First-principles data

When Na2SrGeS4 (R3c) is calculated with r2SCANh, the lattice parameter a is 23.652 Å and the c-axis lattice parameter is 6.938 Å. Measurements on it find a = 23.543, c = 6.946 Å (296 K, diffraction).
We ran OFR2 on monoclinic Tl$_{2}$Hg$_{3}$Te$_{4}$ (C2/c, no. 15) and found that its lattice parameter a is 12.725 Å, its cell parameter along the b axis is 7.403 Å, its c-axis lattice parameter is 13.818 Å and its unit-cell angle β is 117.70 deg.
We ran r2SCAN+D3 on tetragonal RbH$_{2}$PO$_{4}$ (I$\bar{4}$2d, no. 122) and found that its lattice parameter a is 7.513 Å and its c-axis lattice parameter is 7.217 Å. In experiments on it, a = 7.606, c = 7.301 Å (KDP type, 298 K).
We ran MS2 on antifluorite Mg$_{2}$Si and found that its lattice parameter a is 6.312 Å. As measured, it has a = 6.359 Å (cubic, powder, mechanically alloyed).
We ran OFR2 on epsilon-CoSi and found that its lattice parameter a is 4.384 Å. When CoSi (P213) is measured, a = 4.444 Å (B20).
We ran BEEF-vdW on β-PbO2 (P42/mnm) and found that its lattice parameter a is 5.112 Å and its c-axis lattice parameter is 3.467 Å. In experiments on it, a = 4.946, c = 3.379 Å (rutile).
When melilite-type Sr$_{2}$MgSi$_{2}$O$_{7}$ is calculated with r2SCAN0, the lattice parameter a is 7.976 Å and the c-axis lattice parameter is 5.141 Å. Experimentally, it has a = 8.011, c = 5.164 Å (293 K, diffraction).
When monoclinic KEuPSe$_{4}$ (P2$_{1}$/m, no. 11) is calculated with vdW-DF-cx, the lattice parameter a is 6.690 Å, the cell parameter along the b axis is 6.851 Å, the c-axis lattice parameter is 9.050 Å and the unit-cell angle β is 108.46 deg. Measurements on it find a = 6.847, b = 6.952, c = 9.044 Å (crystal structure refinement, on the paper's own axes).
When orthorhombic SbSBr (Pnma, no. 62) is calculated with LAK, the lattice parameter a is 8.637 Å, the cell parameter along the b axis is 4.061 Å and the c-axis lattice parameter is 9.981 Å. In experiments on SbSBr (Pnma), a = 8.2, b = 3.95, c = 9.7 Å (diffraction, on the paper's own axes).
We ran r2SCAN+rVV10 on CaTa2O6 (Pnma) and found that its lattice parameter a is 11.059 Å, its cell parameter along the b axis is 7.484 Å and its c-axis lattice parameter is 5.338 Å. Measurements on it find a = 11.068, b = 7.505, c = 5.378 Å (diffraction, on the paper's own axes).
When orthorhombic BeSiN$_{2}$ (Pna2$_{1}$, no. 33) is calculated with DFT-HSE06, the lattice parameter a is 4.962 Å, the cell parameter along the b axis is 5.729 Å and the c-axis lattice parameter is 4.660 Å. In experiments on it, a = 2.869, c = 4.668 Å (mean value; basic cell, superstructure ignored, on the paper's own axes).
We ran BLYP on monoclinic ZrSe$_{3}$ (P2$_{1}$/m, no. 11) (remark: it relaxed far from the starting structure) and found that its lattice parameter a is 5.651 Å, its cell parameter along the b axis is 3.862 Å, its c-axis lattice parameter is 15.940 Å and its unit-cell angle β is 92.87 deg. In the lab, it shows a = 5.411, b = 3.749, c = 9.44 Å (on the paper's own axes).
When cubic LaFe$_{4}$Sb$_{12}$ (Im$\bar{3}$, no. 204) is calculated with revPBE+D3, the lattice parameter a is 9.012 Å. Experimentally, it has a = 9.139 Å.
We ran PBE0 on tetragonal Pb$_{4}$Ga$_{4}$GeS$_{12}$ (P$\bar{4}$2$_{1}$c, no. 114) and found that its lattice parameter a is 12.835 Å and its c-axis lattice parameter is 6.254 Å. Experimentally, Pb4Ga4GeS12 (P-421c) has a = 12.673, c = 6.128 Å (293 K, diffraction).
We ran r2SCAN+rVV10 on rutile MgF$_{2}$ (P4$_{2}$/mnm, no. 136) and found that its lattice parameter a is 4.605 Å and its c-axis lattice parameter is 3.039 Å. Experimentally, it has a = 4.623, c = 3.052 Å (tetragonal, 298 K).
We ran HSE06+D3 on fcc Cu and found that its lattice parameter a is 3.547 Å. Measurements on it find a = 3.6 Å.